| compound | symmetry | system | observed | method | remark | calculated energy band gap [eV] |
|---|---|---|---|---|---|---|
| Sn2GeSi | P-4m2 | +0.5% uniaxial strain along [110] | - | PBE | - | 0.00 |
| CaMnAsBi | I4/mmm | - | - | HSE03 | doubtful: the step to a band edge, which was taken from another method's bands, may not hold here | 0.19 |
| PtIr2Al6 | Pmmm | - | - | PW91 | - | 0.00 |
| BaPbTiSnO6 | I-4m2 | - | - | TPSS | - | 2.89 |
| BiSbSe2Te | R3m | -0.75% biaxial strain in the (0001) plane | unstrained BiSbSe2Te (alloy, R-3m): band gap = 0.26 eV (5 K, onset of infrared transmittance) | HSE06 | - | 0.71 |
| WSSe | P-6m2 | - | WSSe (P3m1): optical gap = 1.84 eV (film, 1 layer, photoluminescence band centre) | HSE06@PBE | - | 1.32 |
| B1 zinc oxide | - | - | ZnO (phase not stated): band gap = 3.2 eV (probably optical gap) | r²SCAN | - | 1.52 |
| PbZnZr2O6 | P4/mmm | - | - | WC | - | 0.19 |
| Ba2LaTaO6 | R-3 | - | - | GW (G0W0@PBE) | - | 4.97 |
| SrPbZrTiO6 | Pmm2 | - | - | LDA | - | 2.28 |
| LiAgTa2O6 | R32 | -1.5% biaxial strain in the (0001) plane | - | HSE06@PBE | - | 3.87 |
| BiTaO4 | Cmmm | - | BiTaO4 (phase not stated): band gap = 2.6 eV | PBEsol | - | 1.69 |
| Ga2SeS | P3m1 | -1% uniaxial strain along [1-100] | - | HSE06@PBE | - | 1.89 |
| VSnS2Se2 | P3m1 | -1.6% biaxial strain in the (0001) plane | - | PBE+D3(BJ) | - | 0.00 |
| AgP2BiTe6 | - | free-standing 2D crystal | - | HSE06+D3(BJ) | - | 1.38 |
| SbTaP2I2 | P-6m2 | at 2 GPa | - | PBEsol | - | 0.00 |
| Ca5OS4 | I4/mmm | on the lattice of Pb5OS4 | - | SCAN | - | 2.69 |
| Y4Sb2S3 | P-43m | - | - | HSE06 | - | 0.55 |
| ScTaAl2 | Pmn21 | +1% biaxial strain in the (001) plane | - | PBE | - | 0.00 |
| BaSrZr2O6 | Pmm2 | - | - | PBEsol | - | 3.24 |
| Cd3SnS4 | Pm-3m | - | - | r²SCAN | - | 0.00 |
| Zn2SSe | P3m1 | +2% biaxial strain in the (0001) plane | - | PBEsol | - | 1.26 |
| InGaAl2Se6 | Cm | +2.4% biaxial strain in the (001) plane | - | HSE06@PBE | - | 2.01 |
| Al3As2Sb | I-4m2 | -0.75% uniaxial strain along [001] | - | r2SCAN+D3(BJ) | - | 1.51 |